With PBEsol+D3(BJ), we obtain for a sheet of SiS2 (two layers, turned 180°, S over S) a bilayer binding energy of 0.345 J/m^2. With HSE06, we obtain for monoclinic LaCl$_{2}$I (P2$_{1}$/m) a mass per unit volume of 4.582 g/cm3, a nearest-neighbor distance averaged over all atoms of 3.041 Å, a lattice parameter a of 7.453 Å, a b-axis lattice constant of 4.476 Å, a c lattice constant of 8.045 Å and a β (conventional cell) of 114.6 °. With TPSS, we obtain for MgTe (Fm-3m) a mean atomic volume of 27 Å3/atom. As measured, MgTe (P63mc) has a volume of 33.00 Å³/atom (diffraction). With r2SCAN, we obtain for monoclinic HfTiO (P2/m) (1 + 1 superlattice) a mean interatomic distance between titanium and its 3 nearest neighbouring atoms of 2.215 Å and a mean interatomic distance between hafnium and its 3 nearest neighbouring atoms of 2.242 Å. With vdW-DF, we obtain for tetragonal ZrRu$_{2}$Ge$_{2}$ (I4/mmm) a D(E) averaged from about 0.4 eV below to about 0.4 eV above E$_{F}$ of 0.481 states/eV per atom. Calculations on cubic ScNi (Pm-3m) with PBEsol yield a mass per unit volume of 5.649 g/cm3, a nearest-neighbor distance averaged over all atoms of 2.705 Å, a lattice parameter a of 3.123 Å and a mean interatomic distance between nickel and its 8 nearest neighbouring atoms of 2.705 Å. Measurements on it find a = 3.171 Å (polycrystal, X-ray diffraction). Calculations on Mg2Si (Fm-3m) with WC (remark: doubtful: it includes the strain energy of another functional's geometry) yield a heat of formation of -0.2 eV per atom. Experimentally, it has a formation enthalpy of -67 kJ/mol. Calculations on HfZrAl (Amm2) (1 + 1 superlattice) with r2SCAN yield a mass per unit volume of 8.090 g/cm3, a nearest-neighbor distance averaged over all atoms of 2.967 Å, a lattice parameter a of 4.970 Å, a b-axis lattice constant of 3.198 Å, a c lattice constant of 15.33 Å and a mean interatomic distance between hafnium and its 12 nearest neighbouring atoms of 3.069 Å. Calculations on 4Hb-tantalum disulfide (P6$_{3}$/mmc) with r2SCAN+D3(BJ) yield a lattice parameter a of 3.341 Å, a c lattice constant of 23.81 Å, a mass per unit volume of 7.072 g/cm3, a nearest-neighbor distance averaged over all atoms of 2.464 Å and a mean interatomic distance between tantalum and its 6 nearest neighbouring atoms of 2.464 Å. Experiment gives it a = 3.332, c = 23.62 Å (4Hb). Experiment gives TaS2 (phase not stated) a density of 6.86 g/cm³. Calculations on tetragonal Cr$_{2}$Mn$_{3}$Al (P4/mmm) with MS2 (remark: doubtful: it includes the strain energy of another functional's geometry) yield a heat of formation of -0.1 eV per atom. Calculations on tetragonal SrMgPF (P4/nmm) with WC yield a heat of formation of -2.1 eV per atom. Calculations on C15 LaOs$_{2}$ with HSE06 yield a heat of formation of 0.0 eV per atom.